Calculated properties

Formula, Symmetry, Case, lab value, Functional, Remark, Theoretical energy gap [eV]
CdGa4Sb4Te, "R3m, no. 160", -, "CdGa4Sb4Te (alloy, F-43m): band gap 0.8 eV (300 K, handbook value)", optB88-vdW, -, 0.00
elpasolite Cs2KInF6, -, -, -, OFR2, -, 5.83
CaInCl3, "Cmcm, no. 63", -, -, HSE12+SOC, -, 4.48
CuBiO2, "C2/m, no. 12", -, -, PBEsol0, -, 2.81
YZrLi2, "Fm-3m, no. 225", -, -, WC, -, 0.00
SrCaNBr, "R-3m, no. 166", on the lattice of SrCaNI, -, DD-r2SCANH, -, 3.68
ScInAl2N4, "C2/m, no. 12", -, -, TASK, -, 2.78
LaAu2In2, "I4/mmm, no. 139", -, -, HSE12, -, 0.00
SrN3F, "P2_1/m, no. 11", -, -, DD-r2SCANH, -, 7.60
SrZn2As2, "I4/mmm, no. 139", -, -, PBEsol+D3, -, 0.00
Sn7Si, "R3m, no. 160", -, -, HSEsol, -, 0.00
GaAl3N2As2, "P3m1, no. 156", on the lattice of GaAl3N2P2, -, HSE06, -, 0.00
GaSi3C3N, "Pm, no. 6", -, -, B3PW91, -, 4.07
InGaSSe, "Cm, no. 8", -0.75% biaxial strain in the (001) plane, -, r2SCAN-L, -, 1.51
Ag2SiSn, "P4/mmm, no. 123", -, -, r2SCAN+SOC, -, 0.00
TaVCu6Zn4, "I4/mmm, no. 139", +1.2% shear strain between [110] and [001], -, HISS, doubtful: it relaxed to a cell whose proportions differ from the given one's by over 8%, 0.00